| Compound | Space group | System | Functional | Remark | Calculated VBM–CBM gap [eV] | lab value |
|---|---|---|---|---|---|---|
| monoclinic Cu2In2S3Te | C2 | at 4 GPa | PBE0 | - | 1.94 | - |
| tetragonal SrYF5 | P4/mmm | - | GW (G0W0 from PBEsol) | - | 9.87 | - |
| monoclinic C10H12N2 | Cc | at 2 GPa | evGW@r²SCAN | - | 5.24 | - |
| Ir2Ni12CuAg | Cmmm | - | BEEF-vdW | - | 0.00 | - |
| orthorhombic vanadium ditelluride | Pnnm | - | HSE | not the ground state | 0.00 | - |
| MnFe5CoGe | P2/m | - | HSE | - | 0.00 | - |
| rhombohedral Ta2W3Mo2 | R-3m | - | HSE | - | 0.00 | - |
| stannite-type Cu2HgGeS4 | - | -3% biaxial strain in the (110) plane | HSE | - | 1.11 | unstrained Cu2HgGeS4 (high-temperature orthorhombic, Pmn21): band gap 1.6 eV |
| orthorhombic BaNiPb2 | Cmcm | -1% uniaxial strain along [100] | r²SCAN | - | 0.00 | - |
| orthorhombic Ca2HfNb3Ir4 | C222 | - | HSE | - | 0.00 | - |
| B2 calcium telluride | - | at 1 GPa | r²SCAN50 | - | 2.43 | CaTe (Fm-3m) at ambient pressure: optical gap 4.1 eV |
| rhombohedral LuZn2SbO6 | R3 | - | HSE | - | 4.04 | - |
| HfTa2Ir3Zn6 | Cmm2 | - | HSE | - | 0.00 | - |
| orthorhombic Sn6SiGe3 | Imm2 | - | r²SCAN+SOC | - | 0.00 | - |
| Ge6S2SeTe3 | C2/m | - | HSE | - | 0.49 | - |
| tetragonal CuZnHgBSe4 | I-4 | +0.5% uniaxial strain along [100] | HSE | - | 1.30 | - |
| PtN2 | Pa-3 | -0.8% biaxial strain in the (001) plane | HSE | - | 2.76 | - |
| rhombohedral MgHg3S4 | R3m | - | GGA-PBEsol | - | 0.00 | - |
| CdHgZn4Te6 | P3m1 | - | B1WC | - | 1.20 | - |
| monoclinic dibarium trisilicate | P21 | +0.75% biaxial strain in the (001) plane | HSEsol+SOC | - | 6.15 | - |
| monoclinic Ca4Sn2S3O5 | Pm | -0.5% biaxial strain in the (001) plane | WC | - | 0.71 | - |
| trigonal Ga3Se2S | P3m1 | at 3 GPa | HSE06+D3(BJ) | - | 1.57 | - |
| monoclinic In2AlGa2P4As | Cm | -2.4% uniaxial strain along [100] | HSE | - | 1.99 | - |
| tetragonal Cr2Ru3Ga | P4/mmm | - | GGA-PBEsol | - | 0.00 | - |